Simulation summary

With SG4, we obtain for orthorhombic CrSn2 (space group Fddd, no. 70) a volume of 18.5 Å³ per atom. Measurements on it find a volume of 19.60 Å³/atom (diffraction).
Calculations on monoclinic C5H4N2S2 (space group P21/m, no. 11) with r²SCAN+D3(BJ) yield a formation energy of 0.04 eV per atom.
With PBEsol, we obtain for Ti4AsSb2Bi (space group P2/m) a mean distance from the Ti site to its 6 nearest neighbours of 2.740 Å.
With SevenNet-l3i5 (machine-learned potential), we obtain for trigonal PbHg2Te3 (space group P-3m1, no. 164) (at a pressure of 2 GPa) a volume of 29.8 Å³ per atom.
Calculations on orthorhombic Ba2MgBi2 (space group Cmc21, no. 36) (uniaxial [010] strain of -0.8%) with PBEsol yield a volume of 38.8 Å³ per atom.
With LDA, we obtain for HfPdCuIn (space group F-43m) a volume of 16.0 Å³ per atom.
With PET-OMat-S (machine-learned potential), we obtain for orthorhombic Ti2NbVSi4 (space group Pmmm, no. 47) (under biaxial strain of -4.5% in the (010) plane, other dimensions fixed) an energy relative to the unstrained cell of 85.82 meV/atom and a mean in-plane stress, positive in tension of -23.37 GPa.
Calculations on InAlS2 (space group C2/m) with PET-OMAD-S (machine-learned potential) (remark: doubtful: it includes the strain energy of another functional's geometry) yield a formation energy of -0.79 eV per atom.
Calculations on trigonal Cu2Ga2Sn (space group P-3m1, no. 164) with HSE06 (remark: without LO-TO splitting) yield a highest zone-center phonon of 165 cm⁻¹.
Calculations on CoPt7 (space group Fm-3m) (+1% biaxial strain in the (001) plane) with HSE06 yield a calculated band gap of 0.00 eV.
Calculations on monoclinic Mo2Ir3Co3 (space group Pm, no. 6) (uniaxial [100] strain of +1.5%) with PET-OMat-S (machine-learned potential) yield an energy relative to the unstrained cell of 3.320 meV/atom and a uniaxial stress, positive in tension of 5.168 GPa.
With rev-vdW-DF2, we obtain for CdI2-type silicon disulfide (space group P-3m1, no. 164) a median energy of the optical transitions of 6.131 eV and an energy relative to the I4/mcm structure of 32.76 meV/atom.
With PBEsol, we obtain for ZrTa2Si2 (space group P4/mbm) a volume of 16.3 Å³ per atom.
With PBEsol, we obtain for rhombohedral Ag3NO3Se (space group R3c, no. 161) (uniaxial [1-100] strain of +1%) an energy relative to the unstrained cell of 0.102 meV/atom and a uniaxial stress, positive in tension of 0.258 GPa.
Calculations on triclinic C14H4Te12 (space group P-1, no. 2) with HSEsol yield a calculated band gap of 0.84 eV.
With PBEsol+DMFT, we obtain for rhombohedral Fe7Cr6 (space group R-3m, no. 166) (+2% (0001) biaxial strain) a largest lasting moment of a d shell in the paramagnet of 0.825 μB, a largest instantaneous moment of a d shell of 2.326 μB and a mass enhancement of the quasiparticles of 1.682.
Calculations on trigonal MoVSSe3 (space group P3m1, no. 156) with rev-vdW-DF2 yield a density of 5.983 g/cm³, a mean distance to the nearest neighbour of 2.472 Å, a lattice constant a of 3.281 Å, a lattice constant c of 12.38 Å and a mean distance from the Mo site to its 6 nearest neighbours of 2.498 Å.
Calculations on rhombohedral K2InYI6 (space group R3, no. 146) with revM06 yield a calculated smallest direct gap of 5.113 eV.
With r²SCAN0, we obtain for trigonal RbMgBiCl6 (space group P312, no. 149) (at a pressure of 3 GPa) a calculated smallest direct gap of 5.949 eV and a median energy of the optical transitions of 11.16 eV.
Calculations on cubic gallium (Ga) (space group Pa-3, no. 205) with PBEsol yield a volume of 18.1 Å³ per atom. As measured, Ga (Cmcm) has a volume of 18.68 Å³/atom (257 K, diffraction).
Calculations on tetragonal CoNi3Ge2 (space group P4mm, no. 99) with PET-OMat-S (machine-learned potential) yield a shear modulus (Hill average) of 42.66 GPa, a Young's modulus (Hill average) of 118.0 GPa, an elastic constant C11 of 197.1 GPa, an elastic constant C12 of 161.4 GPa, an elastic constant C13 of 126.3 GPa and an elastic constant C33 of 303.3 GPa.
Calculations on orthorhombic TaCoPtAl5 (space group Pmm2, no. 25) (at the lattice parameters of TaCoNiAl5) with r²SCAN yield a bulk modulus of 189 GPa.
With PET-OMat-S (machine-learned potential), we obtain for triclinic LiBaYICl5 (space group P1, no. 1) a volume of 31.8 Å³ per atom.
Calculations on orthorhombic W3Nb3Pt2 (space group Pmm2, no. 25) with PBEsol yield a density of states within about 0.2 eV of the Fermi level of 1.194 states/eV per atom, a shear modulus (Hill average) of 105.1 GPa, a Young's modulus (Hill average) of 278.9 GPa, a Poisson's ratio (Hill average) of 0.327, a longitudinal speed of sound in a polycrystal of 5.100 km/s and a transverse speed of sound in a polycrystal of 2.588 km/s.
Calculations on NbGeO4 (space group I-4) (on the lattice of VGeO4) with r²SCAN+D3(BJ)-ATM yield a density of states within about 0.2 eV of the Fermi level of 0.512 states/eV per atom.
Calculations on hexagonal BaMoSe3 (space group P63/mmc, no. 194) (at a pressure of 2 GPa) with HSE06 yield a magnetic moment of 0.32 μB per atom.
With HSE06, we obtain for orthorhombic Cd2FeHgTe4 (space group Pmm2, no. 25) (uniaxial [010] strain of +0.75%) a lattice constant a of 4.599 Å, a lattice constant b of 9.243 Å, a lattice constant c of 6.391 Å, a density of 6.061 g/cm³, a mean distance to the nearest neighbour of 2.768 Å and a shortest distance from Hg to its first shell of neighbours of 2.839 Å.
With LDA, we obtain for carbon tetrafluoride phase II (at a pressure of 1 GPa) a volume of 10.4 Å³ per atom. As measured, CF4 (C2/c) at ambient pressure has a volume of 13.28 Å³/atom (diffraction).
With HSE06, we obtain for CmPt2 (space group Fd-3m) (at 3 GPa) a density of states within about 0.2 eV of the Fermi level of 0.320 states/eV per atom, a spin polarisation near the Fermi level of 26.79 % and a largest spin moment on one atom of 6.943 μB.
Calculations on orthorhombic MnFeCo2Pt4 (space group Pmm2, no. 25) with PBEsol yield a formation energy of -0.18 eV per atom.
With r²SCAN, we obtain for cubic TaRh3B (space group Pm-3m, no. 221) a formation energy of -0.29 eV per atom.
Calculations on trigonal Al6As5Sb (space group P3m1, no. 156) with r²SCAN yield an electron effective mass of 0.32 electron masses.